Computed values

ReSSe (P-3m1) was studied in DFT-LDA, where its density of states within about 0.4 eV of the Fermi level equals 0.896 states/eV per atom.
Within DFT (PBE), F4NaNiTl (I4mm) is found to have a largest spin moment on one atom of 1.708 μB.
Within rev-vdW-DF2, Ge-IV is found to have a density of states within about 0.2 eV of the Fermi level of 0.211 states/eV per atom.
Within DFT (PBE), C2Nb4PS (P-6m2) (biaxially strained by +1.2% in the (0001) plane) is found to have a computed band gap of 0.00 eV.
1T-S2Sn (-3.6% uniaxial deformation along [1-100], cell otherwise fixed) was studied in HSE06@PBE, where its computed smallest direct gap equals 2.696 eV. Measurements on unstrained S2Sn (CdI2 type, P-3m1) find a smallest direct gap of 2.88 eV (single crystal, forbidden direct transitions, optical absorption).
VOF (P21) was studied in PBE+U, where its largest spin moment on one atom equals 1.970 μB.
Within DFT (PBE), CO2 (P6_422) is found to have a formation energy of -0.52 eV/atom.
BN (Fmm2) (+1% uniaxial strain along [010]) was studied in GFN1-xTB (tight binding) (remark: without LO-TO splitting), where its highest zone-center phonon equals 1255 cm-1. As measured, unstrained BN (hexagonal, P63/mmc) has a highest zone-centre phonon of 1370 cm⁻¹ (Lorentz oscillator parameters from literature infrared data).
CoGeNiSi (Pmc2_1) (+3.6% shear deformation between [001] and [100]) was studied in DFT (PBEsol), where its density of states within about 0.2 eV of the Fermi level equals 0.350 states/eV per atom.
BaMnO3 (R3m) (+4.5% biaxial strain parallel to (0001), zero out-of-plane strain) was studied in mBJ, where its magnetic moment equals 0.20 μB/atom.
CuFeNi4O8 (F-43m) was studied in PBE+U, where its volume equals 10.3 Å³/atom.
VNbP2 (P3m1) (at 6 GPa) was studied in DFT (PBE), where its volume equals 17.4 Å³/atom.